First-principles data

Q: What does PET-OMat-S (machine-learned potential) give for hexagonal ScAgO2 (P63/mmc, hexagonal)?
A: The volume is 14.2 Å³/atom.

Q: What does PET-MAD-S 1.6+D3(BJ) (machine-learned potential) give for AlPS4 (P-42c) (+3% biaxial strain in the (001) plane) (remark: without LO-TO splitting)?
A: The top optical phonon is 578 cm-1.

Task: estimate the PBEsol result for In3PAs2 (I-4m2) (+1.5% biaxial strain in the (001) plane).
Answer: lattice constant a 4.326 Å, lattice constant c 17.71 Å, density 5.265 g/cm³, mean distance to the nearest neighbour 2.609 Å, shortest distance from As to its first shell of neighbours 2.637 Å and longest distance from As to its first shell of neighbours 2.638 Å

Task: estimate the WC result for monoclinic YLuTa2O8 (C2, monoclinic).
Answer: hole mass (harmonic mean over directions) 1.803 m_e

Q: What does r2SCAN give for BaCaHf2O6 (Pmm2)?
A: The volume is 14.0 Å³/atom.

Task: estimate the PBEsol result for 4H-Ge (P63/mmc) (at 8 GPa).
Answer: volume 20.7 Å³/atom
In experiments on Ge (Fd-3m) at ambient pressure, the volume is 22.64 Å³/atom (298 K, diffraction).

Q: What does PBE give for monoclinic magnesium metastannate (C2/m, monoclinic)?
A: The energy of formation is -2.04 eV/atom.

Task: estimate the PBE result for orthorhombic FeNiB (Amm2, orthorhombic).
Answer: lattice constant a 4.222 Å, lattice constant b 7.099 Å, lattice constant c 7.126 Å, density 7.797 g/cm³, mean distance to the nearest neighbour 2.127 Å and shortest distance from Fe to its first shell of neighbours 2.148 Å

Task: estimate the PET-OMAD-S (machine-learned potential) result for rhombohedral In2Al2Sb3As (R3m, rhombohedral).
Answer: volume 30.1 Å³/atom

Task: estimate the PBE+D3(BJ) result for trigonal TiSnS2Se2 (P3m1, trigonal) (-2% equibiaxial strain in (0001)).
Answer: energy relative to the unstrained cell 8.013 meV/atom and mean in-plane stress, positive in tension -2.842 GPa

Q: What does MACE-MPA-0 (machine-learned potential) give for orthorhombic Pb2PdO3 (Immm, orthorhombic)?
A: The lowest optical phonon at the zone centre (negative if imaginary) is -123.9 cm⁻¹.

Q: What does LDA give for 9R-barium germanate (remark: doubtful: it includes the strain energy of another functional's geometry)?
A: The energy relative to the P63/mmc structure is -39.53 meV/atom.